{"compound": "Fe₇Ni₅", "space_group": "No. 12", "method": "DFT (r2SCAN)", "mean atomic volume [Å³ per atom]": 11.3}
{"compound": "Rh₂Al₅", "space_group": "No. 194", "method": "DFT (r2SCAN)", "mean atomic volume [Å³ per atom]": 15.1}
{"compound": "FeCo2", "space_group": "P4/mmm", "method": "DFT (r2SCAN)", "mean atomic volume [Å³ per atom]": 11.3}
{"compound": "BaSrSiSe4", "space_group": "P21/m", "method": "r2SCAN+rVV10", "mean atomic volume [Å³ per atom]": 28.8}
{"compound": "SrRuO4", "space_group": "I41/a", "method": "DFT (r2SCAN)", "mean atomic volume [Å³ per atom]": 14.6}
{"compound": "Ga4V2O9", "space_group": "P-3c1", "method": "r2SCAN+U", "mean atomic volume [Å³ per atom]": 9.9}
{"compound": "tribarium silicate", "space_group": "No. 140", "method": "hybrid DFT (HSE06)", "mean atomic volume [Å³ per atom]": 16.7, "lab value": "volume = 16.62 Å³/atom (diffraction)"}
{"compound": "Ba₄P₂O", "space_group": "No. 139", "method": "DFT (r2SCAN)", "mean atomic volume [Å³ per atom]": 31.8}
{"compound": "YCo2B2", "space_group": "I4/mmm", "method": "DFT (r2SCAN)", "mean atomic volume [Å³ per atom]": 11.8, "lab value": "volume = 11.84 Å³/atom (diffraction)"}
{"compound": "K3NaFe2O8", "space_group": "P-3m1", "method": "r2SCAN+U", "mean atomic volume [Å³ per atom]": 15.4}
{"compound": "CdP4", "space_group": "P21/c", "method": "DFT (r2SCAN)", "mean atomic volume [Å³ per atom]": 20.7, "lab value": "volume = 20.67 Å³/atom (diffraction)"}
{"compound": "C15 ScCo₂", "method": "DFT (r2SCAN)", "mean atomic volume [Å³ per atom]": 13.7, "lab value": "volume = 13.63 Å³/atom (diffraction)"}
{"compound": "Co2Sc2O3Se2", "space_group": "Immm", "method": "r2SCAN+U", "mean atomic volume [Å³ per atom]": 15.8}
{"compound": "VSe₄I", "space_group": "No. 15", "method": "r2SCAN+D4", "mean atomic volume [Å³ per atom]": 28.1}
{"compound": "Mo₅B₆", "space_group": "No. 65", "method": "DFT (r2SCAN)", "mean atomic volume [Å³ per atom]": 9.8}
{"compound": "gadolinium manganite", "space_group": "No. 62", "method": "r2SCAN+U", "mean atomic volume [Å³ per atom]": 11.7, "lab value": "volume = 11.59 Å³/atom (diffraction)"}
{"compound": "CeRuGe₅", "space_group": "No. 140", "method": "DFT (r2SCAN)", "mean atomic volume [Å³ per atom]": 18.6}
{"compound": "Ti₄VBi₂", "space_group": "No. 140", "method": "DFT (r2SCAN)", "mean atomic volume [Å³ per atom]": 20.5}
{"compound": "CrSi2-type tantalum digermanide", "method": "DFT (r2SCAN)", "mean atomic volume [Å³ per atom]": 16.0, "lab value": "volume = 15.79 Å³/atom (diffraction)"}
{"compound": "TiBe", "space_group": "No. 221", "method": "DFT-PBEsol", "mean atomic volume [Å³ per atom]": 12.3}
{"compound": "Li2MgSnS4", "space_group": "I-4", "method": "DFT (r2SCAN)", "mean atomic volume [Å³ per atom]": 22.3}
{"compound": "Fe₃Pd₄", "space_group": "No. 12", "method": "DFT (r2SCAN)", "mean atomic volume [Å³ per atom]": 13.9}
{"compound": "HoMgNi₂As₂", "space_group": "No. 164", "method": "DFT (r2SCAN)", "mean atomic volume [Å³ per atom]": 16.0}
{"compound": "FeCo8", "space_group": "I4/mmm", "method": "DFT (r2SCAN)", "mean atomic volume [Å³ per atom]": 11.0}